Calculated properties

Crystal	Symmetry	Case	Method	Remark	V/N [Å³ per atom]	expt.
GeHf2O8Sn	#71	-	r2SCAN meta-GGA	-	11.6	-
CaF4Sr	#123	-	HSE06 hybrid DFT	-	15.0	-
S2Se3TeW3	#8	-	GFN1-xTB (tight binding)	doubtful: it relaxed to a cell whose proportions differ from the given one's by over 8%	18.0	-
Se4SnTa2	#12	-	DFT (PBEsol)	-	22.4	-
CHf2Se	#194	-	rSCAN	-	15.8	-
Hf5Zn3	#123	-1% (001) biaxial strain	r2SCAN meta-GGA	-	18.8	-
AsP3Sc8Se4	#166	-	HISS	-	19.6	-
AlAs5In4	#8	-1.5% (100) biaxial strain	HSE06 hybrid DFT	-	26.7	-
Hf4Se2TeS5	Cm	-	DFT-LDA	-	22.7	-
AgBiSb2Te4	#65	-	r2SCAN meta-GGA	-	30.3	-
Na3Ba3As2Bi	P-62m	-	r2SCAN meta-GGA	-	32.2	-
Au2BaSe4V	#23	treated as non-magnetic	DFT (PBEsol)	-	25.9	-
Ba2BiBr	#166	-1% (0001) biaxial strain	r2SCAN meta-GGA	-	43.2	-
Re2S5Te3W2	#156	+1% (0001) biaxial strain	SCAN+rVV10	-	20.2	-
C10H8Br2Cl2Bi2Pt	P-1	-	rVV10	-	14.6	-
Al5TiZn2	#12	+2% (010) biaxial strain	r2SCAN meta-GGA	-	16.3	-
NiAu6	R-3m	-	PET-OMat-S (machine-learned potential)	-	17.0	-
C4MoNb2Ta	#8	-	HSE06 hybrid DFT	-	10.8	-
CdMg2Te4Zn	#115	-	r2SCAN meta-GGA	-	32.8	-
C2N2S3	Pnma	at 2 GPa	HSE06+D3	-	17.5	C2N2S3 (Pnma) at ambient pressure: volume = 20.20 Å³/atom (diffraction)
Fe3Ni5	#166	at p = 5 GPa	DFT (PBEsol)	-	10.4	-
Al4AsSb3	#121	-	vdW-DF-C09	-	27.9	-
Ca8Co	#225	uniaxially strained by +0.75% along [110]	DFT (PBEsol)	-	36.4	-
C26H10N4O4	#2	-	r2SCAN+rVV10	-	10.6	-
AgTi	#123	-	PET-OMAD-S (machine-learned potential)	-	16.2	volume = 17.17 Å³/atom (diffraction)
Ca3Cl2Cu2O4	#139	-2% (100) biaxial strain	r2SCAN meta-GGA	-	14.0	-
Nb10Mo	C2/m	at 8 GPa	DFT (PBEsol)	-	16.6	-
hcp Al	P63/mmc	+1.6% uniaxial strain along [0001]	EAM (force field)	-	17.1	unstrained Al (Fm-3m): volume = 16.41 Å³/atom (diffraction)
ZnBiP	P3m1	-	HSE12	-	21.3	-
InLaMgSe2Te	#6	-	DFT (PBEsol)	-	31.8	-
As4Ga3In4P3	#160	at p = 6 GPa	r2SCAN meta-GGA	-	23.1	-
CdCl12Cs4In2	#166	-	r2SCAN meta-GGA	-	30.2	-